Calculated properties

FePSe (space group Pmn21) was studied in r²SCAN, where its maximum sphere-projected spin moment equals 1.02 μ_B, its average spin splitting in the highest 1 eV of occupied states equals 0.087 eV, its average spin splitting in the lowest 1 eV of unoccupied states equals 0.064 eV, its max. current spin polarization P_max equals 9 % and its relative energy of the lowest-lying non-altermagnetic spin structure (lowest altermagnet taken as zero) equals 4.7 meV per magnetic atom.
Within r²SCAN, Fe1 Ga2 Ti8 (space group Immm) is found to have a maximum sphere-projected spin moment of 0.95 μ_B.
O1 Sc2 Ti1 Zr1 (space group P4/mmm) was studied in r²SCAN, where its maximum sphere-projected spin moment equals 1.07 μ_B.
Co1 Mg1 Pt1 Zr1 (space group F-43m) was studied in r²SCAN, where its maximum sphere-projected spin moment equals 1.61 μ_B.
Ge1 Ir1 Mn1 Ru1 (space group F-43m) was studied in r²SCAN, where its maximum sphere-projected spin moment equals 3.68 μ_B.
Fe1 Nb3 (space group Pm-3n) was studied in r²SCAN, where its maximum sphere-projected spin moment equals 2.52 μ_B and its relative energy of the lowest-lying non-altermagnetic spin structure (lowest altermagnet taken as zero) equals -258 meV per magnetic atom.
Within r²SCAN, Co2 Hf2 Ni1 (space group Immm) is found to have a maximum sphere-projected spin moment of 0.72 μ_B.
Within r2SCAN+U, Br4 Cu1 Li2 (space group C2/m) is found to have a maximum sphere-projected spin moment of 0.49 μ_B.
Within r²SCAN, Ir4 Mn1 P3 Y2 (space group P-4m2) is found to have a maximum sphere-projected spin moment of 3.10 μ_B.
Ag1 Cu1 O4 V1 (space group Pnma) was studied in r2SCAN+U, where its maximum sphere-projected spin moment equals 0.70 μ_B, its average spin splitting in the highest 1 eV of occupied states equals 0.015 eV, its average spin splitting in the lowest 1 eV of unoccupied states equals 0.026 eV and its relative energy of the lowest-lying non-altermagnetic spin structure (lowest altermagnet taken as zero) equals -0.4 meV per magnetic atom. Experiment gives it an ordered moment of 0.13 μB (for Cu, 0.13 K, neutron powder diffraction).
Ag1 Co2 La2 (space group Cmmm) was studied in r²SCAN, where its maximum sphere-projected spin moment equals 1.54 μ_B.
Within r2SCAN+U, Cu1 Ni3 O4 (space group Cmmm) is found to have a maximum sphere-projected spin moment of 1.66 μ_B.